How well do first-principles methods describe C6H6N4O3Pb (P21/c)?

Volume: calculated: r²SCAN+rVV10 10.14 Å³/atom | expt.: 10.72 Å³/atom (298 K, diffraction)